1. ZrS2 (P21/c, #14), ε_biax = -0.8% in the (010) plane: DFT-PBEsol electron band mass 0.57 m_e
2. Mg2Zn5O7 (R3m, #160), (10-10)-plane biaxial strain: +1%, cell clamped out of plane: DFT-PBEsol strain-induced change in total energy 2.035 meV atom⁻¹, mean in-plane stress σ∥ (positive = tensile) 3.012 GPa
3. TaSi5C5Sn (P3, #143), +3% [11-20] uniaxial strain, lateral dimensions fixed: DFT-PBE electronic density of states near the Fermi level (within about 0.4 eV) 0.231 states/eV per atom, strain-induced change in total energy 9.096 meV atom⁻¹, uniaxial normal stress (compression negative) 7.688 GPa
4. ZnZrO2Se (P4/mmm, #123): MACE-MPA-0 (machine-learned potential) formation energy from the elements -1.75 eV atom⁻¹
5. YCuCoP2 (I-4m2, #119), [001] axis strained uniaxially by -3%: DFT-PBE theoretical Eg 0.00 eV
6. TiVO4 (I-4m2, #119), ε_biax = +2.25% in the (110) plane: DFT-PBEsol lattice constant a 3.743 Å, c-axis lattice parameter 9.583 Å, volumetric mass density 4.031 g cm⁻³, mean NN distance 1.918 Å, shortest V–neighbor distance in the first coordination shell 1.909 Å, distance from V to its farthest first-shell neighbor 1.942 Å
7. Pb3SSe2 (C2/m, #12), ε_biax = +2.4% in the (001) plane: DFT-PBEsol (remark: doubtful: it relaxed to a cell whose proportions differ from the given one's by over 8%) atomic volume 28.1 Å3/atom
8. vacancy-ordered double perovskite Cs2PtCl6 (Fm-3m), +1.5% biaxial strain in the (001) plane: DFT-PBEsol min. optical phonon freq. at Γ (imag. as negative) 45.45 1/cm, mean electronic dielectric constant ε∞ 3.192, zero-frequency electronic refractive index (directional average) 1.787; vs expt.: Cs2PtCl6 (Fm-3m): refractive index = 1.757 (on a powder)
9. ordered In0.5Ga0.5AlO3 (Cm, #8), +0.75% shear deformation between [001] and [010]: DFT-PBEsol electron band mass 0.29 m_e
10. TiMoGe2Si2 (C2, #5), (100)-plane biaxial strain: +2.4%, cell clamped out of plane: r2SCAN+rVV10 electronic density of states near the Fermi level (within about 0.2 eV) 0.405 states/eV per atom
11. Ti3VSi4 (Pm, #6), under 20 GPa pressure: DFT-PBEsol distance from Ti to its farthest first-shell neighbor 2.637 Å, relative volume change -9.592 %
12. K2AgNbS4 (Fddd, #70): DFT-r2SCAN directionally averaged hole effective mass (harmonic mean) 1.447 m_e
13. ordered Mg2Ge0.5Si0.5O4 (P3m1, #156), [0001] axis strained uniaxially by -1.6%: PET-MAD-S 1.6 (machine-learned potential) atomic volume 10.6 Å3/atom
14. SbVBr8 (P2, #3), ε_biax = -1.5% in the (010) plane: PBE+D3(BJ) (remark: doubtful: the gap is so narrow that the bands may be inverted) electron band mass 0.87 m_e
15. BaSi2 (P6/mmm, #191): DFT-PBE (remark: without LO-TO splitting) ω_max(Γ) 384 1/cm; vs expt.: BaSi2 (orthorhombic, Pnma): highest zone-centre phonon = 486 cm⁻¹ (film, Raman microscopy)
16. Sr3Te2O9 (R-3c, #167): DFT-PBE (remark: doubtful: it includes the strain energy of another functional's geometry) formation energy from the elements -1.67 eV atom⁻¹
17. Ag3In (P-3m1, #164), ε_biax = -2.4% in the (0001) plane: DFT-PBEsol min. optical phonon freq. at Γ (imag. as negative) 45.08 1/cm
18. CuGaCr2Se6 (R3), +1% uniaxial strain along [0001], other dimensions held: HSEsol theoretical Eg 0.00 eV
19. ReSSe, two-dimensional (2D) nanosheet, using the WSSe cell parameters: DFT-r2SCAN (remark: doubtful) work function Φ 4.05 eV
20. delafossite CuAlO2 (R-3m, #166): DFT-PBE volumetric mass density 4.957 g cm⁻³, mean NN distance 1.895 Å, lattice constant a 2.882 Å, c-axis lattice parameter 17.12 Å, average distance from the Al site to its 6 nearest neighbors 1.925 Å; vs expt.: density = 5.06 g/cm³ (delafossite), a = 2.857, c = 16.939 Å (delafossite)
21. TiSiO4 (F-43m, #216): DFT-r2SCAN theoretical lowest direct bandgap 4.826 eV
22. FeCoB2 (I-4m2, #119): DFT-PBEsol magnetization M 0.38 μB per atom
23. MoSTe (P-3m1, #164): SevenNet-l3i5+D3(BJ) (machine-learned potential) atomic volume 20.9 Å3/atom
24. Co3Fe5 (Cmm2, #35), under 12 GPa pressure: DFT-PBEsol electronic density of states near the Fermi level (within about 0.2 eV) 1.165 states/eV per atom, DOS spin polarization near EF -25.26 %, maximum local spin moment 2.415 Bohr magnetons